r2SCAN+rVV10 predicts that LaRuBe in P4/nmm has a calculated band gap of 0.00 eV.

DFT (PBE) predicts that ReOsB6 in Imm2 has a calculated band gap of 0.00 eV.

hybrid DFT (HSE06) predicts that Na3GeO3 in R-3 has a calculated band gap of 3.88 eV.

DFT (PBE) gives tungsten monoboride in P2_13 a calculated band gap of 0.00 eV. Experimentally, WB (Cmcm) has a band gap of 0 eV (a metal, no gap).